Calculated properties

Calculations on InSeBr in P3m1 with r2SCAN+rVV10 yield a mean atomic volume of 32 Å³ per atom.
With r2SCAN+rVV10, we obtain for the strontium mercury cadmium telluride Sr3Hg6Cd5Te2 in R-3m (wavelength: 633, thickness: 10) a lowest principal plasma energy of 0.47 eV, a spectral reflectance at 633 nm of 70 %, a localized surface plasmon resonance quality factor −ε1/ε2 at 633 nm of 0.27, a CIE L* of 89, a CIELAB red–green component of -3 and a b* of 7.
With r2SCAN+rVV10, we obtain for PtMoS in P4/nmm a formation energy from the elements of -0.4 eV/atom.
With r2SCAN meta-GGA, we obtain for the thallium barium copper oxide Tl2Ba2CuO6 in I4/mmm a mean atomic volume of 16 Å³ per atom. In the lab, Tl2Ba2CuO6 (Cmce) shows a volume of 15.87 Å³/atom (diffraction).
With HSE06 hybrid DFT, we obtain for the sodium indium oxide NaInO2 in R-3m a computed direct gap Eg^dir of 3.67 eV. In the lab, it shows a band gap of 3.9 eV (powder).
Calculations on Cd2B5O9At·H2O in P1 (wavelength: 1064) with at 1064 nm, r2SCAN carried to HSE06's gap by Miller's rule yield a maximum phase-matched d_eff at 1064 nm of 3.35 pm/V, a nonlinear optical figure of merit d²/n³ for phase matching at 1064 nm of 1.86 pm²/V², a powder d_eff (λ = 1064 nm) of 3.39 pm/V and a largest second-harmonic d coefficient for all-parallel polarisations at a fundamental wavelength of 1064 nm of 5.09 pm/V.
Calculations on BeP2O6 in C2 with r2SCAN, of the electrons alone, at long wavelengths yield a n_max − n_min of 0.025 and a n of 1.468.
Calculations on the cesium mercury carbide Cs4HgC16 in P-3m1 with DFT (PBEsol) yield a volumetric mass density of 3.36 g/cm³ and a Fermi-level density of states of 0.43 per eV per atom.
With r2SCAN meta-GGA, we obtain for CaNd3ON3 in P4/mmm (temperature: 600, doping: 20) an electron conductivity effective mass m*c (n = 10²⁰ cm⁻³, T = 600 K) of 0.26 m₀, an n-type Fermi surface complexity factor Nv*K* at 10²⁰ cm⁻³ and 600 K of 1.8, a doping-optimised n-type power factor along the most favourable axis at 600 K for a 10 fs scattering time of 22.3 μW/(cm K²), a hole m*_cond at p = 10²⁰ cm⁻³ and 600 K of 0.52 m₀, a complexity factor (p-type, 10²⁰ carriers/cm³, 600 K) of 4.7 and a best-axis power factor S²σ at optimal hole doping at 600 K for a relaxation time of 10 fs of 91.9 μW/(cm K²).
With r2SCAN meta-GGA, we obtain for beta′-AgZn a mean atomic volume of 15 Å³ per atom. Measurements on AgZn (Pm-3m) find a volume of 15.72 Å³/atom (diffraction).
With HSE06 hybrid DFT, we obtain for Ag3SbSe3 in R3c a computed direct gap Eg^dir of 1.73 eV.
Calculations on NaCuHfS3 in Cmcm with r2SCAN+rVV10 yield a formation energy from the elements of -1.4 eV/atom.
Calculations on the rhodium palladium indium selenide RhPd4InSe in P4/mmm with DFT (PBEsol) yield a total magnetic moment per atom of 0.0 μB per atom.
With r2SCAN+D4, we obtain for AsSBr in Ama2 a formation energy from the elements of -0.3 eV/atom.
Calculations on KPt3(CN)7 in C2 with HSE06 hybrid DFT yield a computed Eg of 4.4 eV.
Calculations on the iron nickel phosphide FeNiP4 in P2/m with r2SCAN+rVV10 yield a mean atomic volume of 13 Å³ per atom.